Calculated properties

DFT (PBE) run on AlGaAs2 (P3m1, #156) (remark: without LO-TO splitting) finished: highest zone-center phonon = 357 cm-1
RPBE run on cubic PbZrO3 finished: volume = 15.1 Å³/atom [expt.: PbZrO3 (Pbam): volume = 14.25 Å³/atom (300 K, diffraction)]